Calculated properties

According to PET-OMat-S (machine-learned potential), InAl4Sb5 in #160 (external pressure of 2 GPa) has a volume of 30.2 Å³ per atom.

According to r2SCAN, Pd3P2S8 in P-3m1 (-1.5% biaxial strain in the (0001) plane, other dimensions held) (remark: doubtful) has an electron effective mass of 1.17 m_e.

According to MACE-MPA-0+D3(BJ) (machine-learned potential), Cd2Zn3S3Se2 in #160 (uniaxially strained by +3% along [0001], zero transverse strain) has a strain-induced change in total energy of 7.320 meV/atom and an axial stress under uniaxial loading (tensile positive) of 3.337 GPa.

According to SevenNet-0 (machine-learned potential), YbPbTe2 in #166 has a B_0 of 33 GPa.

At the r2SCAN level, Mn5FeSn2 in #38 shows an average DOS within approximately ±0.2 eV of the Fermi level of 0.794 states/eV per atom, a spin polarization near the Fermi level of -12.41 % and a maximum spin magnetic moment on a single atom of 2.761 Bohr magnetons.

According to PW91, Hf2TiNbO8 in #8 has a magnetization M of 0.08 Bohr magnetons per atom.

According to PBEsol, a sheet of SnCdSSe (+1.6% biaxial strain in its plane) (remark: without LO-TO splitting) has a highest optical phonon frequency at Γ of 276 cm⁻¹.

At the EAM (force field) level, TiNi2Au in Fm-3m shows a volume of 14.2 Å³ per atom.

At the PBE level, a sheet of VPBr (-1% biaxial strain in its plane) (remark: doubtful) shows a magnetization M of 0.15 Bohr magnetons per atom.

At the HSEsol level, CuF2 in #61 ([100] axis strained uniaxially by +0.5%) shows a calculated E_g^dir of 4.814 eV and a maximum spin magnetic moment on a single atom of 0.807 Bohr magnetons. When unstrained CuF2 (monoclinic distorted rutile, P21/c) is measured, the ordered moment is 0.75 μB (for Cu, neutron powder diffraction).

At the PBE level, C3Hf3N8 in Imm2 shows a ρ of 7.803 g/cm3, a ⟨d_NN⟩ of 1.562 Å, a lattice constant a of 5.126 Å, a lattice parameter b of 6.655 Å, a length of lattice vector c of 8.529 Å and a mean first-shell distance at the C site of 1.793 Å.

According to rev-vdW-DF2, HfZr4Ti3Si8 in #6 ((001) plane strained biaxially by +1.5%) has an average DOS within approximately ±0.4 eV of the Fermi level of 0.381 states/eV per atom.

At the LDA level, Ga2AlAs3 in #156 (remark: without LO-TO splitting) shows a highest optical phonon frequency at Γ of 372 cm⁻¹.

At the revPBE level, Sn4S5Se3 in #8 (remark: doubtful: it includes the strain energy of another functional's geometry) shows an enthalpy of formation of -0.28 eV atom⁻¹.

According to PBE, Zn2SSe in #166 has a min. optical phonon freq. at Γ (imag. as negative) of -117.3 cm⁻¹.

According to PBEsol, SrLaCuO4 in #65 ((001) plane strained biaxially by -1.6%) has a volume of 12.7 Å³ per atom.

According to PBEsol, C3Si in #156 (applied [0001]–[1-100] shear of +1.2%) has a static relative permittivity of 8.9.

According to PBEsol, HfSi3O8 in C222 has an enthalpy of formation of -2.78 eV atom⁻¹.

At the GFN1-xTB (tight binding) level, TaW3S4Se4 in #156 (applied [1-100]–[11-20] shear of +1.2%) shows an average DOS within approximately ±0.4 eV of the Fermi level of 0.290 states/eV per atom, a strain-induced change in total energy of 0.583 meV/atom and a tangential stress of 0.884 GPa.

At the LDA level, IrPtCoAl3 in #99 ([100] axis strained uniaxially by +0.8%) shows an average DOS within approximately ±0.2 eV of the Fermi level of 0.406 states/eV per atom.

At the LDA (VWN) level, rocksalt YSe (external pressure of 3 GPa) shows an average DOS within approximately ±0.2 eV of the Fermi level of 0.476 states/eV per atom and an average v_F of 8.759 10⁵ m/s.

At the PBE level, Pd2Ni3 in #139 shows a magnetization M of 0.51 Bohr magnetons per atom.

At the PBE level, TaSbO5 in Cmcm shows a ρ of 6.438 g/cm3, a ⟨d_NN⟩ of 1.938 Å, a lattice constant a of 3.896 Å, a lattice parameter b of 13.14 Å, a length of lattice vector c of 7.710 Å and an average distance from the Sb site to its 6 nearest neighbors of 2.002 Å.

According to PET-OMat-S (machine-learned potential), Zr2Nb3C2N3 in #160 ((11-20) plane strained biaxially by +2%) has a volume of 12.0 Å³ per atom.

At the PBEsol level, PbAl2S4 in #66 ((001) plane strained biaxially by +1%) shows a hole effective mass (harmonic mean over directions) of 0.785 m_e, a strain-induced change in total energy of 1.205 meV/atom and a direction-averaged in-plane stress σ_ip (positive for tension) of 0.928 GPa.

According to PBE, Nb4V2As5 in #72 has a volume of 16.2 Å³ per atom.

According to PBE, HfZrNbN3 in #107 ((001) plane strained biaxially by +0.8%) has a calculated bandgap energy of 0.00 eV.

According to LDA, Ga4Se3S in #156 (applied [11-20]–[0001] shear of +3.6%) has an electron effective mass of 0.14 m_e.

According to PBE, TaNbN2 in #156 has an average DOS within approximately ±0.2 eV of the Fermi level of 0.254 states/eV per atom and an average v_F of 3.282 10⁵ m/s.

At the SevenNet-0 (machine-learned potential) level, Hf3Co3Ge2Si in #174 shows a min. optical phonon freq. at Γ (imag. as negative) of 77.61 cm⁻¹.

According to PBE, Ti3WSi8 in Amm2 (+1% uniaxial strain along [100]) has an average DOS within approximately ±0.4 eV of the Fermi level of 0.423 states/eV per atom, a strain-induced change in total energy of 0.992 meV/atom and an axial stress under uniaxial loading (tensile positive) of 2.258 GPa.

At the PBE level, wurtzite InN in #186 shows a min. optical phonon freq. at Γ (imag. as negative) of 84.19 cm⁻¹.